First-principles data

SrSb [Immm] / PET-OMat-S (machine-learned potential) (remark: without LO-TO splitting) / highest phonon wavenumber at q = 0 (without LO–TO splitting) 164 cm⁻¹
Ta<sub>5</sub>VC<sub>6</sub> [P-3m1] / GGA-PBEsol (remark: without LO-TO splitting) / highest phonon wavenumber at q = 0 (without LO–TO splitting) 697 cm⁻¹
CoCu<sub>7</sub> [Fm-3m] / PET-OMat-S (machine-learned potential) (remark: not the ground state; without LO-TO splitting) / highest phonon wavenumber at q = 0 (without LO–TO splitting) 260 cm⁻¹
AgAl2O3Cl [Cm] / HSE12 (remark: without LO-TO splitting) / highest phonon wavenumber at q = 0 (without LO–TO splitting) 899 cm⁻¹
BaAg<sub>2</sub>Te<sub>2</sub> [I4/mmm] / GGA-PBEsol (remark: without LO-TO splitting) / highest phonon wavenumber at q = 0 (without LO–TO splitting) 131 cm⁻¹
MgLi<sub>2</sub>SnTe<sub>4</sub> [I-4] / HSE (remark: without LO-TO splitting) / highest phonon wavenumber at q = 0 (without LO–TO splitting) 315 cm⁻¹
HgNi [Pm-3m], -1.5% biaxial strain in the (001) plane / GGA-PBEsol (remark: without LO-TO splitting) / highest phonon wavenumber at q = 0 (without LO–TO splitting) 193 cm⁻¹
Co<sub>2</sub>HfSi<sub>2</sub> [I4/mmm], +2.4% shear strain between [100] and [001] / GGA-PBEsol (remark: without LO-TO splitting) / highest phonon wavenumber at q = 0 (without LO–TO splitting) 533 cm⁻¹
wolframite-type nickel(II) molybdate, +1.2% uniaxial strain along [100] / GGA-PBEsol (remark: not the ground state; without LO-TO splitting) / highest phonon wavenumber at q = 0 (without LO–TO splitting) 782 cm⁻¹ [experimental value: unstrained NiMoO4 (P2/c): highest zone-centre phonon = 852 cm⁻¹ (polycrystal, 295 K, Raman spectroscopy)]
TiMoS<sub>4</sub> [R3m] / r2SCAN+D3(BJ) (remark: without LO-TO splitting) / highest phonon wavenumber at q = 0 (without LO–TO splitting) 455 cm⁻¹
Y<sub>2</sub>B [R-3m] / r²SCAN (remark: without LO-TO splitting) / highest phonon wavenumber at q = 0 (without LO–TO splitting) 443 cm⁻¹
Y2CuZn [P4/mmm] / GGA-PBEsol (remark: without LO-TO splitting) / highest phonon wavenumber at q = 0 (without LO–TO splitting) 157 cm⁻¹
CaLa<sub>2</sub>Se<sub>3</sub> [P-3m1] / HSE (remark: without LO-TO splitting) / highest phonon wavenumber at q = 0 (without LO–TO splitting) 203 cm⁻¹
D022 NbGa<sub>3</sub> / HSEsol (remark: without LO-TO splitting) / highest phonon wavenumber at q = 0 (without LO–TO splitting) 258 cm⁻¹
InGa<sub>4</sub>AlSb<sub>6</sub> [P3m1], -4.5% uniaxial strain along [11-20] / MACE-MPA-0 (machine-learned potential) (remark: without LO-TO splitting) / highest phonon wavenumber at q = 0 (without LO–TO splitting) 288 cm⁻¹
tau-MnAl [P4/mmm], +1% uniaxial strain along [100] / r²SCAN (remark: without LO-TO splitting) / highest phonon wavenumber at q = 0 (without LO–TO splitting) 326 cm⁻¹
tetragonal Ag1 Cl6 Ir1 Rb2 [I4/m] / PET-MAD-S 1.6 (machine-learned potential) (remark: without LO-TO splitting) / highest phonon wavenumber at q = 0 (without LO–TO splitting) 323 cm⁻¹
Ni<sub>2</sub>In [Fd-3m] / GGA-PBEsol (remark: without LO-TO splitting) / highest phonon wavenumber at q = 0 (without LO–TO splitting) 335 cm⁻¹
Tl2At3 [I41/amd] / LDA (remark: without LO-TO splitting) / highest phonon wavenumber at q = 0 (without LO–TO splitting) 114 cm⁻¹
Co<sub>3</sub>Si [P6<sub>3</sub>/mmc], -1.2% uniaxial strain along [0001] / HISS (remark: without LO-TO splitting) / highest phonon wavenumber at q = 0 (without LO–TO splitting) 387 cm⁻¹
Be<sub>3</sub>ZnSeTe<sub>3</sub> [Pm] / MACE-MPA-0 (machine-learned potential) (remark: without LO-TO splitting) / highest phonon wavenumber at q = 0 (without LO–TO splitting) 531 cm⁻¹
Cd<sub>5</sub>HgZn<sub>2</sub>Se<sub>8</sub> [P3m1] / r²SCAN (remark: without LO-TO splitting) / highest phonon wavenumber at q = 0 (without LO–TO splitting) 226 cm⁻¹
LaRh<sub>2</sub>Zn<sub>3</sub> [P6/mmm], +2% uniaxial strain along [1-100] / HSE (remark: without LO-TO splitting) / highest phonon wavenumber at q = 0 (without LO–TO splitting) 236 cm⁻¹
MgYScAu<sub>2</sub> [I-4m2] / r²SCAN (remark: without LO-TO splitting) / highest phonon wavenumber at q = 0 (without LO–TO splitting) 322 cm⁻¹